1. VMoSi [P-62m]: r²SCAN volume 14.0 Å³ per atom
2. Sc3AsTe [P2_1/m, no. 11]: PET-OMat-S (machine-learned potential) volume 22.8 Å³ per atom
3. Hf3TiS4Se4 [Cm, no. 8]: PET-OMAD-S+D3(BJ) (machine-learned potential) volume 20.7 Å³ per atom
4. Rh3PtAl4 [Pmmm, no. 47]: GGA-PBEsol volume 13.4 Å³ per atom
5. CdZn2S3 [P31m, no. 157]: HSE volume 21.7 Å³ per atom
6. BaSr4Ca [Amm2, no. 38]: PET-OMAD-S (machine-learned potential) volume 51.1 Å³ per atom
7. RhPt2Cu2Ni3 [C2/m, no. 12]: GGA-PBEsol volume 12.3 Å³ per atom
8. UAsTe [P4/nmm]: GGA-PBEsol volume 23.9 Å³ per atom [measured: volume = 25.36 Å³/atom (diffraction)]